DFT results

When trigonal SnSi₂ (space group P3̄m1) is calculated with GGA-PBEsol, the mean atomic volume is 23.9 Å3/atom.
When hexagonal AlInSe₃ (space group P6₃/mmc) is calculated with GGA-PBEsol, the mean atomic volume is 24.1 Å3/atom.
In experiments on C (Fd-3m), the volume is 5.67 Å³/atom (313 K, diffraction). When C (space group Fd-3m) is calculated with LDA, the mean atomic volume is 5.5 Å3/atom.
We ran PET-OMat-S (machine-learned potential) on orthorhombic CuW (space group Cmme) and found that its mean atomic volume is 14.3 Å3/atom.